Computed values

* gadolinium hexaboride in Pm-3m, no. 221: PBE0 lattice constant a 4.092 Å [experiment: a = 4.11 Å (powder, X-ray Rietveld refinement)]
* YAg in Pm-3m: PBE0 volume 24.2 Å³ per atom [experiment: volume 23.70 Å³/atom (diffraction)]
* aluminum tungstate in Pbcn, no. 60: PBE0 isotropic shear modulus 43.8 GPa, isotropic Young's modulus 108 GPa, isotropic Poisson's ratio 0.234, elastic constant C11 100 GPa, elastic constant C12 26.7 GPa, elastic constant C13 29.1 GPa
* layered LiCoO2 in R-3m: vdW-DF-cx isotropic shear modulus 95.3 GPa, isotropic Young's modulus 238 GPa, isotropic Poisson's ratio 0.247, elastic constant C11 364 GPa, elastic constant C12 106 GPa, elastic constant C13 72.3 GPa [experiment: shear modulus 80 GPa (pulse-echo ultrasound), Young's modulus 191 GPa (nanoindentation), Poisson's ratio 0.24 (pulse-echo ultrasound)]